Calculations on rock-salt LaTe [Fm-3m, cubic] with r²SCAN+D4 yield a stiffness matrix element C33 of 151 GPa, a stiffness matrix element C44 of 9.5 GPa and a stiffness matrix element C66 of 9.5 GPa.
With PBE+U, we obtain for CeVO4 [I41/amd, tetragonal] a stiffness matrix element C33 of 270 GPa, a stiffness matrix element C44 of 38.9 GPa and a stiffness matrix element C66 of 12.7 GPa.
In experiments on KMnF3 (Pm-3m), the C44 is 27.27 GPa (perovskite, 293 K, sound velocity). Calculations on cubic perovskite KMnF3 [Pm-3m] with PBE+U yield a stiffness matrix element C33 of 105 GPa, a stiffness matrix element C44 of 22.9 GPa and a stiffness matrix element C66 of 22.9 GPa.
With revPBE, we obtain for LiCaAlF6 (LiCAF) a stiffness matrix element C33 of 94.9 GPa, a stiffness matrix element C44 of 40.0 GPa and a stiffness matrix element C66 of 33.2 GPa.
Measurements on KTaO3 (Pm-3m) find a C44 of 107.1 GPa. Calculations on cubic KTaO3 with optB88-vdW yield a stiffness matrix element C33 of 436 GPa, a stiffness matrix element C44 of 100 GPa and a stiffness matrix element C66 of 100 GPa.
Experimentally, Lu (P63/mmc) has a C33 of 82.47 GPa (hcp, single crystal, 147.4 K), a C44 of 27.74 GPa (hcp, single crystal, 147.4 K) and a C66 of 27.1 GPa (hcp, single crystal, 300.1 K). With r²SCAN+D3, we obtain for Lu [P63/mmc] a stiffness matrix element C33 of 103 GPa, a stiffness matrix element C44 of 37.3 GPa and a stiffness matrix element C66 of 33.8 GPa.
In experiments on NbC (Fm-3m), the C44 is 150 GPa (rock salt, single crystal). With rVV10, we obtain for rock-salt NbC a stiffness matrix element C33 of 625 GPa, a stiffness matrix element C44 of 162 GPa and a stiffness matrix element C66 of 162 GPa.
Calculations on Cs2CuCl4 [Pnma, orthorhombic] with DFT-LDA yield a stiffness matrix element C33 of 33.4 GPa, a stiffness matrix element C44 of 2.0 GPa and a stiffness matrix element C66 of 3.8 GPa.
As measured, NdB6 (Pm-3m) has a C44 of 59 GPa (single crystal, 200 K, ultrasonic). Calculations on NdB6 [Pm-3m] with PBE0 yield a stiffness matrix element C33 of 489 GPa, a stiffness matrix element C44 of 65.3 GPa and a stiffness matrix element C66 of 65.3 GPa.
Calculations on 1T-VSe2 [P-3m1, trigonal] with DFT (PBEsol) yield a stiffness matrix element C33 of 27.9 GPa, a stiffness matrix element C44 of 14.2 GPa and a stiffness matrix element C66 of 57.7 GPa.
With LAK, we obtain for Mn3O4 [I41/amd] a stiffness matrix element C33 of 159 GPa, a stiffness matrix element C44 of 58.8 GPa and a stiffness matrix element C66 of 31.3 GPa.
With OFR2, we obtain for filled skutterudite PrFe4P12 a stiffness matrix element C33 of 340 GPa, a stiffness matrix element C44 of 119 GPa and a stiffness matrix element C66 of 119 GPa.
With vdW-DF2, we obtain for pyrite-type MnS2 a stiffness matrix element C33 of 90.1 GPa, a stiffness matrix element C44 of 32.9 GPa and a stiffness matrix element C66 of 32.9 GPa.
When YAl3(BO3)4 (R32) is measured, the C33 is 270.9 GPa (295 K, ultrasonic pulse-echo) and the C44 is 74.9 GPa (295 K, ultrasonic pulse-echo). With BEEF-vdW, we obtain for YAB (YAl3(BO3)4) [R32, rhombohedral] a stiffness matrix element C33 of 251 GPa, a stiffness matrix element C44 of 69.0 GPa and a stiffness matrix element C66 of 90.2 GPa.
With r²SCAN0, we obtain for Ca2CuO3 [Immm, orthorhombic] a stiffness matrix element C33 of 288 GPa, a stiffness matrix element C44 of 126 GPa and a stiffness matrix element C66 of 45.3 GPa.
With vdW-DF2, we obtain for chrysoberyl (BeAl2O4) a stiffness matrix element C33 of 474 GPa, a stiffness matrix element C44 of 130 GPa and a stiffness matrix element C66 of 117 GPa.
With vdW-DF3-opt2, we obtain for orthorhombic CaGeO3 perovskite a stiffness matrix element C33 of 306 GPa, a stiffness matrix element C44 of 117 GPa and a stiffness matrix element C66 of 135 GPa.
Calculations on BaMn2P2 [I4/mmm, tetragonal] with PBE+U yield a stiffness matrix element C33 of 78.4 GPa, a stiffness matrix element C44 of 16.0 GPa and a stiffness matrix element C66 of 33.2 GPa.
As measured, NaAl11O17 (P63/mmc) has a C33 of 230 GPa (beta alumina, single crystal, optical interferometry), a C44 of 45 GPa (beta alumina, single crystal, optical interferometry) and a C66 of 108 GPa (beta alumina, single crystal, optical interferometry). With r²SCAN0, we obtain for diaoyudaoite (NaAl11O17) a stiffness matrix element C33 of 291 GPa, a stiffness matrix element C44 of 42.5 GPa and a stiffness matrix element C66 of 113 GPa.
Calculations on Ba4Ru3O10 [Cmce] with rev-vdW-DF2 yield a stiffness matrix element C33 of 162 GPa, a stiffness matrix element C44 of 49.0 GPa and a stiffness matrix element C66 of 42.9 GPa.
Calculations on cubic CdS [F-43m, cubic] with BLYP yield a stiffness matrix element C33 of 60.2 GPa, a stiffness matrix element C44 of 25.6 GPa and a stiffness matrix element C66 of 25.6 GPa.
Calculations on Ni3V2O8 [Cmce] with HSE06 hybrid DFT yield a stiffness matrix element C33 of 238 GPa, a stiffness matrix element C44 of 66.2 GPa and a stiffness matrix element C66 of 67.8 GPa.
Calculations on BeAlSiO4(OH) [P21/c] with r²SCAN+D4 yield a stiffness matrix element C33 of 330 GPa, a stiffness matrix element C44 of 111 GPa and a stiffness matrix element C66 of 83.3 GPa.
Experiment gives Sb (R-3m) a C33 of 45 GPa (single crystal, 295 K), a C44 of 39.3 GPa (single crystal, 295 K) and a C66 of 34.2 GPa (single crystal, 298 K). Calculations on rhombohedral Sb [R-3m] with rVV10 yield a stiffness matrix element C33 of 38.0 GPa, a stiffness matrix element C44 of 26.1 GPa and a stiffness matrix element C66 of 31.8 GPa.